Computed values

When Cs2PdAs2 (Cmcm) is calculated with DFT (PBE), the enthalpy of formation is -0.32 eV/atom.
We ran DFT (r2SCAN) on KCuPdSe5 (P21/m) and found that its V/N is 24.9 Å³/atom.
When CsB2F7 (Pc) is calculated with r2SCAN0, the theoretical band gap is 11.64 eV.
We ran DFT (PBE) on Ti3Ni7Al5 (R3m) and found that its V/N is 13.3 Å³/atom.
When SnRhGdH2 (P63/mmc) is calculated with DFT (r2SCAN), the magnetization M is 1.50 μ_B/atom.
We ran DFT (r2SCAN) on Mo2SrO7 (Fmm2) and found that its density is 5.10 g/cm³, its ΔE vs. competing phases is 154 meV per atom and its cohesive energy is 5.63 eV/atom.
When FeCdTe2 (Pmc21) is calculated with r2SCAN+rVV10, the V/N is 31.1 Å³/atom.
We ran DFT (PBE) on SnPt8Gd (P4/m) and found that its density is 17.81 g/cm³, its ΔE vs. competing phases is 158 meV per atom, its cohesive energy is 5.52 eV/atom and its N(E_F) is 0.72 per eV per atom.
We ran r2SCAN+U on Fe2NiOF6 (Cc) and found that its enthalpy of formation is -2.26 eV/atom.
We ran r2SCAN+U on Mn3Rb2F12 (R-3m) (remark: the magnetic order is undecided) and found that its site magnetic moment (max.) is 4.14 μB, its magnetization is 0.48 T and its lowest energy among non-FM spin configurations, referenced to FM is 0.0 meV per magnetic atom.
When LaPO4 (P21/c) is measured, the optical gap is 8.0 eV (host exciton creation energy near 10 K). We ran hybrid DFT (HSE06) on LaPO4 (P6422) and found that its theoretical band gap is 7.04 eV.
We ran the Hubbard-I limit (on PBEsol, with multiplets scaled to measurement) on Cu4Mg4Sm3La13 (R3m) and found that its valence of the f ion in the Hubbard-I limit is 3.
When V2AlO4 (I41/amd) (double counting: following, kelvin: 600) is calculated with PBEsol+DMFT at 600 K, the percentage of magnetic-ion-derived states at the poorer edge of the DMFT gap E_g, reported as 0 if E_g is zero or set by a wide band is 0.0 %.
When AgYTlTe4 (P4/nmm) is calculated with r2SCAN+rVV10, the V/N is 29.3 Å³/atom.
We ran r2SCAN+U on MoCs2Br6 (Fm-3m) and found that its enthalpy of formation is -1.37 eV/atom.
When CsMoF3 (P4/mmm) is calculated with r2SCAN+U, the density is 4.95 g/cm³ and the ΔE vs. competing phases is 254 meV per atom.
We ran DFT (r2SCAN) on TaBe4C3 (P3m1) and found that its theoretical band gap is 0.00 eV.
We ran DFT (r2SCAN) on InNaTeSe (P63/mmc) and found that its V/N is 27.4 Å³/atom.
When TeSe2 (C2) is calculated with r2SCAN+D3, the magnetization M is 0.00 μ_B/atom.
We ran r2SCAN+rVV10 on NiLaCaO4 (I4mm) (remark: the magnetic order is undecided) and found that its site magnetic moment (max.) is 0.96 μB, its magnetization is 0.14 T, its magnitude of the spin polarization at the Fermi level is 100 % and its lowest energy among non-FM spin configurations, referenced to FM is 2 meV per magnetic atom.
When NaSCN (Pnma) is calculated with DFT (r2SCAN), the magnetization M is 0.00 μ_B/atom.
When YNiC2 (Cc) is calculated with DFT (r2SCAN), the enthalpy of formation is -0.41 eV/atom.
In the lab, CaSiN2 (orthorhombic, Pbca) shows an optical gap of 4.16 eV (approximate value, diffuse reflection spectrum). When CaSiN2 (I-42d) is calculated with GW (G0W0@r2SCAN), the theoretical band gap is 6.15 eV.
When L21 InPd2Y is calculated with DFT (PBE), the magnetization M is 0.00 μ_B/atom.
We ran r2SCAN+rVV10 on Ba3BeSe4 (I-43m) and found that its density is 5.34 g/cm³, its ΔE vs. competing phases is 200 meV per atom and its cohesive energy is 4.50 eV/atom.
When NbFeI4F2 (C2/m) is calculated with DFT (r2SCAN), the density is 4.82 g/cm³, the ΔE vs. competing phases is 36 meV per atom and the cohesive energy is 3.56 eV/atom.
We ran DFT (r2SCAN) on ReGa2O6 (P42/mnm) and found that its V/N is 10.2 Å³/atom.
When Ni5Li3Ge2 (R-3m) is calculated with DFT (r2SCAN), the V/N is 11.0 Å³/atom.
We ran DFT (PBE) on KBeAlF6 (F-43m) and found that its theoretical lowest direct bandgap is 7.43 eV.
We ran DFT (r2SCAN) on SrB2O4 (I-4) and found that its density is 3.99 g/cm³ and its cohesive energy is 6.44 eV/atom.
When Ag3O4 (Pm-3n) is calculated with DFT (PBE), the compression modulus is 124 GPa.
We ran the learned potential PET-MAD, at its own relaxed structure and not DFT's on Zr2Ba3O9 (C2) and found that its volume V after geometry optimisation with a machine-learned force field is 15.08 Å³/atom, its MLIP formation energy (MLIP-relaxed structures) is -2.941 eV/atom and its machine-learned force field energy above the hull of competing phases at MLFF-optimised geometries is 93 meV per atom.